Computed values

compound & symmetry & case & method & remark & result & lab value \\
\hline
ScAlO$_{3}$ & R32, rhombohedral & under uniaxial strain of +2.4% in the [0001] direction & GGA-PBE & - & a-axis length 5.081 Å; unit cell dimension c 14.05 Å; volumetric mass density 3.804 g/cm^3; mean nearest-neighbour distance 1.982 Å; smallest first-neighbour distance of scandium 2.031 Å; longest Sc–neighbour distance in the first coordination sphere 2.220 Å & unstrained ScAlO3 (perovskite, Pnma): density = 4.28 g/cm³ \\
HfTaSn$_{2}$S$_{8}$ & - & two-dimensional (2D) nanosheet & LDA & - & work function Φ 5.99 eV & - \\
ZnIn2SiO6 & I4/m & - & MACE-MPA-0 (machine-learned potential) & without LO-TO splitting & ω$_{max}$(Γ) 867 cm^-1 & - \\
ZnSnF6 & Pm & -3% biaxial strain in the (100) plane & GGA-PBE & - & theoretical band gap 1.86 eV & - \\
GeC & - & sheet, +1.6% uniaxial strain along a shortest lattice vector, other dimensions held & GGA-PBEsol & without LO-TO splitting & ω$_{max}$(Γ) 840 cm^-1 & - \\
KNbH$_{3}$ & Pm$\bar{3}$m, cubic & (111) plane strained biaxially by +1% & GGA-PBE & - & lowest optical phonon frequency at Γ (imaginary shown as negative) 170.4 cm^-1 & - \\
Zn2SiGeN4 & Pc & -2% biaxial strain in the (001) plane & HSE06@PBE & - & theoretical band gap 4.43 eV & - \\
PdCrO$_{2}$ & C2/m, monoclinic & under uniaxial strain of +3% in the [010] direction & r²SCAN & - & theoretical band gap 0.00 eV & unstrained PdCrO2 (delafossite, paramagnetic, R-3m): band gap = 0 eV (metallic, no gap) \\